First-principles data

According to rev-vdW-DF2, GeSc4Te7 [P-3m1] (remark: without LO-TO splitting) has a top optical phonon of 253 cm-1.
At the revPBE level, Ga5AlBi6 [Cm] shows a volume of 34.9 Å³/atom.
According to PET-OMat-S (machine-learned potential), ScTiN2 [P4mm] has a volume of 10.5 Å³/atom.
At the r²SCAN level, LiAlNb2O6 [Pmm2] (at p = 4 GPa) shows a volume of 11.1 Å³/atom.
At the PET-MAD-S 1.6+D3(BJ) (machine-learned potential) level, InP (indium phosphide) [R-3m] shows a volume of 25.4 Å³/atom. Experimentally, InP (F-43m) has a volume of 25.41 Å³/atom (diffraction).
According to AM05, ordered Zr0.5Ti0.5O2 [Cm] ((010)-plane biaxial strain: +2.4%, cell clamped out of plane) has a calculated band gap of 2.86 eV. When unstrained Zr0.5Ti0.5O2 (alloy, Pbcn) is measured, the band gap is 3.65 eV (diffuse reflectance at room temperature).
At the optB88-vdW level, TiTeSe [P3m1] (lattice fixed to that of PdTeSe) (remark: doubtful) shows a density of states within about 0.2 eV of the Fermi level of 0.492 states/eV per atom.
At the SevenNet-0 (machine-learned potential) level, NbMo2 [I4/mmm] shows a lowest optical phonon at the zone centre (negative if imaginary) of 123.7 cm⁻¹.